First-principles data

Q: What does r2SCAN meta-GGA give for AlB2N2P (I-4m2, #119)?
A: The lowest optical phonon at the zone centre (negative if imaginary) is 283.7 cm⁻¹, the mean lattice thermal conductivity at 300 K is 42.67 W/(m K), the lattice thermal conductivity across the c axis at 300 K is 50.78 W/(m K) and the mean lattice thermal conductivity at 300 K with a single isotope of each element is 43.86 W/(m K).

Task: estimate the HSE06 hybrid DFT result for ordered Al0.25In0.75P0.5As0.25Sb0.25 (P1, #1).
Answer: longest distance from As to its first shell of neighbours 2.673 Å

Task: estimate the r2SCAN meta-GGA result for intermetallic Mg2Pd (I4/mcm, #140).
Answer: density 4.563 g/cm³, mean distance to the nearest neighbour 2.720 Å, lattice constant a 6.318 Å, lattice constant c 5.652 Å and mean distance from the Pd site to its 10 nearest neighbours 2.742 Å

Q: What does r2SCAN meta-GGA give for the barium cobalt nickel arsenide BaCoNiAs2 (I-4m2, #119)?
A: The volume is 19.9 Å³/atom.

Task: estimate the MACE-MPA-0 (machine-learned potential) result for the barium niobium tin oxide Ba2NbSnO6 (Fm-3m, #225).
Answer: formation energy -2.60 eV/atom

Q: What does HSE06 hybrid DFT give for the rubidium thallium iodide Rb2TlI3 (Immm, #71) (+0.75% (001) biaxial strain)?
A: The lowest optical phonon at the zone centre (negative if imaginary) is 10.56 cm⁻¹.

Q: What does r²SCAN+D3(BJ)-ATM give for the lithium sodium bismuth bromide LiNa2BiBr6 (R3, #146)?
A: The formation energy is -1.57 eV/atom.

Q: What does DFT (PBEsol) give for the rubidium potassium selenide RbKSe (P4_2/mmc, #131)?
A: The hole mass (harmonic mean over directions) is 2.263 m_e, the shear modulus (Hill average) is 7.37 GPa, the Young's modulus (Hill average) is 19.22 GPa, the elastic constant C11 is 26.09 GPa and the elastic constant C12 is 12.74 GPa.

Q: What does r2SCAN meta-GGA give for ordered K0.25Rb0.75ClF (Amm2, #38) (sheared by +3.6% between the [001] and [100] axes)?
A: The energy relative to the unstrained cell is 0.392 meV/atom and the shear stress is 0.146 GPa.

Task: estimate the r2SCAN meta-GGA result for the sodium cadmium indium bromide NaCd2InBr6 (R3, #146).
Answer: hole mass (harmonic mean over directions) 2.166 m_e and highest zone-centre vibration of the computed cell 170.3 cm⁻¹

Task: estimate the SG4 result for Zr2InSn (P4/mmm).
Answer: density of states within about 0.2 eV of the Fermi level 0.554 states/eV per atom and mean Fermi velocity 5.076 10⁵ m/s

Task: estimate the Tersoff (force field) result for 2H-SiC (+1.2% uniaxial strain parallel to [1-100]).
Answer: energy relative to the unstrained cell 2.086 meV/atom and uniaxial stress, positive in tension 5.380 GPa

Q: What does DFT (PBEsol) give for MgCd2S2Se (Imm2, #44) (under an applied pressure of 1 GPa)?
A: The lowest optical phonon at the zone centre (negative if imaginary) is 46.84 cm⁻¹.

Task: estimate the DFT-LDA result for PdGa2 (I4/mcm) (remark: doubtful: it includes the strain energy of another functional's geometry).
Answer: formation energy -0.44 eV/atom

Task: estimate the r2SCAN meta-GGA result for the magnesium molybdenum arsenide Mg3MoAs4 (Pmn2_1, #31).
Answer: formation energy -0.32 eV/atom

Task: estimate the r²SCAN-L result for the barium zirconium platinum oxide Ba2ZrPtO6 (Fm-3m, #225).
Answer: computed band gap 1.67 eV

Q: What does SG4 give for WPdSi2 (P4/mmm)?
A: The lowest optical phonon at the zone centre (negative if imaginary) is 66.28 cm⁻¹.

Task: estimate the r2SCAN meta-GGA result for ordered GaP0.6Sb0.4 (I-4m2, #119).
Answer: bulk modulus 70 GPa

Task: estimate the HSE06 hybrid DFT result for Ca2SiO4 (Fddd, #70).
Answer: computed smallest direct gap 6.212 eV, shear modulus (Hill average) 49.11 GPa, Young's modulus (Hill average) 127.4 GPa, Poisson's ratio (Hill average) 0.297, longitudinal speed of sound in a polycrystal 7.409 km/s and transverse speed of sound in a polycrystal 3.978 km/s
Experiment gives Ca2SiO4 (phase not stated) a Young's modulus of 140 GPa.

Q: What does SOGGA give for ordered Mo0.25W0.75 (P4/mmm, #123)?
A: The volume is 15.5 Å³/atom.

Q: What does HISS+SOC give for the thallium lead chloride Tl2PbCl6 (P-3m1, #164)?
A: The computed smallest direct gap is 3.381 eV, the elastic constant C11 is 22.68 GPa, the elastic constant C12 is 7.99 GPa, the elastic constant C13 is -0.49 GPa, the elastic constant C33 is 3.04 GPa and the elastic constant C44 is -0.24 GPa.

Task: estimate the DFT-LDA result for the lanthanum scandium oxide LaScO3 (P6_3/mmc, #194).
Answer: volume 14.5 Å³/atom
When LaScO3 (Pnma) is measured, the volume is 13.31 Å³/atom (diffraction).

Q: What does HSE03 give for Te (P3_121, #152) (sheared by +4.5% between the [0001] and [1-100] axes)?
A: The computed band gap is 0.56 eV.
Experiment gives unstrained Te (P3121) a band gap of 0.33 eV.

Q: What does PET-OMat-S (machine-learned potential) give for the zinc hafnium nitride ZnHfN2 (I-42d, #122) (remark: without LO-TO splitting)?
A: The highest zone-center phonon frequency is 733 cm-1.

Q: What does PET-MAD-S 1.6 (machine-learned potential) give for Sc2SSe2 (C2/m, #12)?
A: The formation energy is -2.06 eV/atom.

Task: estimate the r²SCAN+SOC result for the zirconium vanadium boride ZrVB4 (Immm, #71).
Answer: volume 9.1 Å³/atom

Q: What does DFT (PBEsol) give for KMgN3O6 (R3, #146)?
A: The static dielectric constant is 7.7.

Task: estimate the DFT (PBEsol) result for roquesite (CuInS2) (under an applied pressure of 3 GPa).
Answer: volume 20.0 Å³/atom
Experiment gives CuInS2 (I-42d) at ambient pressure a volume of 21.04 Å³/atom (diffraction).

Task: estimate the r²SCAN+SOC result for intermetallic Ti2MoAu (Fm-3m, #225).
Answer: volume 15.9 Å³/atom

Q: What does DFT (PBEsol) give for the titanium ruthenium tungsten nitride TiRuW2N4 (Pmm2, #25)?
A: The lowest optical phonon at the zone centre (negative if imaginary) is 24.65 cm⁻¹.

Task: estimate the SevenNet-0 (machine-learned potential) result for Bi3O4Br (P4/mmm).
Answer: volume 18.8 Å³/atom
When Bi3O4Br (Pnna) is measured, the volume is 19.23 Å³/atom (diffraction).

Q: What does AM05 give for BaSb2O6 (P4/mmm, #123) (+1% (001) biaxial strain)?
A: The density of states within about 0.2 eV of the Fermi level is 0.251 states/eV per atom.